Formula	Symmetry	Case	experiment	Theory	Remark	Result
1T-SnSe2	P-3m1	-	smallest direct gap = 1.97 eV (CdI2 type, single crystal, 77 K, allowed direct transitions, optical absorption edge)	LDA (VWN)	-	computed minimum vertical band gap 1.058 eV
CrMn2Co	Fm-3m, cubic	+2.4% biaxial strain in the (110) plane, other dimensions held	-	MEAM (force field)	-	elastic strain energy 14.98 meV atom⁻¹; average in-plane stress (σ_xx + σ_yy)/2 (tensile > 0) 7.941 GPa
ZnInGaSnN4	Aem2	Cm order with 100% unlike pairs	-	AM05	doubtful: it includes the strain energy of another functional's geometry	energy relative to the ordered Pm structure -39.87 meV atom⁻¹
CoPtCu5	R3m, rhombohedral	-	-	MACE-MPA-0 (machine-learned potential)	-	lowest zone-center optical phonon frequency (negative if imaginary) 41.44 1/cm
UNi4Al	F-43m, cubic	+1% biaxial strain in the (001) plane	-	DFT (r2SCAN)	-	lowest zone-center optical phonon frequency (negative if imaginary) -52.50 1/cm
MgIrLi2	I4/mmm	-	-	hybrid DFT (HSE06)	doubtful	average DOS within approximately ±0.2 eV of the Fermi level 0.305 states/eV per atom; Fermi-surface average of v_F 8.572 10⁵ m/s
Hf6CrOsRu4	Immm, orthorhombic	-	-	DFT (PBEsol)	-	computed E_gap 0.00 eV
Al4B3Sb3As4	R3m, rhombohedral	-	-	DFT (r2SCAN)	-	volume 21.3 Å^3/atom
FeCo2Ga	Fm-3m	-1.6% biaxial strain in the (001) plane	unstrained FeCo2Ga (Fm-3m): volume = 11.80 Å³/atom (diffraction)	mBEEF	-	volume 11.2 Å^3/atom
Li2CdGeSe3Te	Cm, monoclinic	-	-	DFT (r2SCAN)	-	mean distance between the lithium site and the 4 closest atoms 2.574 Å
Hg3Zn3S4Se2	P3m1	-0.75% uniaxial strain along [11-20]	-	Stillinger-Weber (force field)	-	elastic strain energy 0.301 meV atom⁻¹; σ (uniaxial, tension positive) -0.557 GPa
V5Ge	P-62m, hexagonal	on the lattice of Ti5Ge	-	DFT (r2SCAN)	-	average DOS within approximately ±0.2 eV of the Fermi level 1.585 states/eV per atom
Pb7SnSe8	Fm-3m, cubic	-1% biaxial strain in the (001) plane	-	DFT (PBEsol)	-	elastic strain energy 2.805 meV atom⁻¹; average in-plane stress (σ_xx + σ_yy)/2 (tensile > 0) -1.599 GPa
Zr4BN3	Pm-3m	at 2 GPa	-	r2SCAN+SOC	-	computed E_gap 0.00 eV
ordered Hf0.5Zr0.5Si	P4/mmm, tetragonal	+3% uniaxial strain along [100]	-	DFT (r2SCAN)	without LO-TO splitting	maximum zone-center phonon frequency (no LO-TO splitting) 360 1/cm
C4Cl4S3	P-1, triclinic	-1.5% biaxial strain in the (001) plane	-	HSE06+D3	-	lattice constant a 7.756 Å; b-axis length 7.944 Å; lattice constant c 8.796 Å; D_calc 1.952 g/cm3; average nearest-neighbor distance 1.644 Å; shortest Cl nearest-neighbour distance 1.681 Å
Ca2TiRh3	R-3m	-	-	PET-OMat-S (machine-learned potential)	-	incompressibility 100 GPa
C4H6N4O3Se2	P-1, triclinic	at 2 GPa	-	rVV10	-	volume 10.3 Å^3/atom
Fe2PtNiN	P4/mmm, tetragonal	at 5 GPa	-	rVV10	-	volume 11.3 Å^3/atom
selenium	C2221, orthorhombic	-0.5% uniaxial strain along [100]	-	rev-vdW-DF2	-	maximum distance from Se to its first-shell neighbors 2.516 Å; mean strain normal to the load axis -0.022 %
ordered ScTe0.5S0.5	R3m, rhombohedral	+1% biaxial strain in the (10-10) plane	-	PET-OMat-S (machine-learned potential)	-	elastic strain energy 2.252 meV atom⁻¹; average in-plane stress (σ_xx + σ_yy)/2 (tensile > 0) 1.622 GPa
SiMnSe4	C2/m	+1% biaxial strain in the (100) plane	-	hybrid DFT (HSE06)	-	computed E_gap 0.00 eV
CaAuAs	I41md, tetragonal	-	-	hybrid DFT (HSE06)	-	computed E_gap 0.00 eV
Ba2Nb5O9	P4/mmm, tetragonal	+2.25% biaxial strain in the (100) plane	-	r2SCAN+D3(BJ)+SOC	-	average DOS within approximately ±0.4 eV of the Fermi level 0.183 states/eV per atom; elastic strain energy 16.76 meV atom⁻¹; average in-plane stress (σ_xx + σ_yy)/2 (tensile > 0) 8.544 GPa